{"formula": "ordered Hf0.5Zr0.5B2", "sg": "P6/mmm", "xc": "r2SCAN", "mean atomic volume [Å³ per atom]": 10}
{"formula": "Pd5PtAs", "sg": "P4/mmm", "case": "-1.5% (001) biaxial strain", "xc": "r2SCAN", "mean atomic volume [Å³ per atom]": 16}
{"formula": "Ir7Ni", "sg": "Fm-3m", "case": "+3% uniaxial strain along [110]", "xc": "PBEsol", "mean atomic volume [Å³ per atom]": 14}
{"formula": "ordered CuIn0.5Al0.5O2", "sg": "P2/m", "case": "pressurized to 1.5 GPa", "xc": "MACE-MPA-0 (machine-learned potential)", "mean atomic volume [Å³ per atom]": 12}
{"formula": "Rb3SbF6", "sg": "R3", "case": "+2% (0001) biaxial strain", "xc": "SevenNet-l3i5 (machine-learned potential)", "mean atomic volume [Å³ per atom]": 22}
{"formula": "RbIBr2", "sg": "R-3m", "case": "uniaxial [0001] strain of +1.2%", "xc": "r2SCAN", "mean atomic volume [Å³ per atom]": 55}
{"formula": "C4H6N4O3S2", "sg": "P-1", "case": "at 2 GPa", "xc": "HSE06+D3", "mean atomic volume [Å³ per atom]": 10, "experimental value": "C4H6N4O3S2 (P-1) at ambient pressure: volume 10.81 Å³/atom (100 K, diffraction)"}
{"formula": "Cu2CrSe4", "sg": "P-42m", "xc": "rev-vdW-DF2", "mean atomic volume [Å³ per atom]": 22}
{"formula": "Mg2AgCl5", "sg": "Cmcm", "xc": "vdW-DF2", "mean atomic volume [Å³ per atom]": 24}
{"formula": "C2H4N4", "sg": "P21/c", "xc": "vdW-DF-cx", "mean atomic volume [Å³ per atom]": 10, "experimental value": "volume 8.62 Å³/atom (14 K, diffraction)"}
{"formula": "LiBa2O2F", "sg": "R-3m", "xc": "PBEsol", "mean atomic volume [Å³ per atom]": 21}
{"formula": "GeO2", "sg": "Pa-3", "xc": "PBEsol", "mean atomic volume [Å³ per atom]": 9, "experimental value": "GeO2 (P42/mnm): volume 9.21 Å³/atom (diffraction)"}
{"formula": "C6FI2N3O6", "sg": "C2", "case": "uniaxial [001] strain of -2%", "xc": "rVV10", "mean atomic volume [Å³ per atom]": 16}
{"formula": "Cr3TiHf2C2", "sg": "P3m1", "xc": "PBEsol", "mean atomic volume [Å³ per atom]": 13}
{"formula": "AlIr6Fe", "sg": "P4/mmm", "case": "parallel spin configuration", "xc": "vdW-DF-cx", "mean atomic volume [Å³ per atom]": 14}
{"formula": "ordered In0.5Ga0.5Al5N5As", "sg": "P1", "case": "uniaxial [100] strain of +3%", "xc": "r2SCAN", "mean atomic volume [Å³ per atom]": 13}
{"formula": "HoFe3Cu2", "sg": "P6/mmm", "xc": "PBEsol", "mean atomic volume [Å³ per atom]": 14}
{"formula": "ordered Mg0.5Cd0.5Te", "sg": "Cm", "case": "Cm ordered phase, 54% dissimilar pairs", "xc": "PBEsol", "mean atomic volume [Å³ per atom]": 34}
{"formula": "BiCu2YO2Se2", "sg": "Cmm2", "xc": "MACE-MPA-0 (machine-learned potential)", "mean atomic volume [Å³ per atom]": 17}
{"formula": "Ga7P3As3Sb", "sg": "Imm2", "xc": "PBEsol", "mean atomic volume [Å³ per atom]": 22}
{"formula": "C6H12", "sg": "P21/c", "case": "pressurized to 3 GPa", "xc": "PET-OMat-S+D3(BJ) (machine-learned potential)", "mean atomic volume [Å³ per atom]": 6, "experimental value": "C6H12 (P21/c) at ambient pressure: volume 8.02 Å³/atom (110 K, diffraction)"}
{"formula": "PdTe2Br6", "sg": "P-1", "xc": "SCAN+rVV10", "mean atomic volume [Å³ per atom]": 33}
{"formula": "ordered Sr0.5Ca0.5AgAs0.5P0.5", "sg": "P-3m1", "case": "+1.5% (0001) biaxial strain", "xc": "HSE06", "mean atomic volume [Å³ per atom]": 23}
{"formula": "ordered RbAuSe0.5S2.5", "sg": "C2", "xc": "OFR2", "mean atomic volume [Å³ per atom]": 27}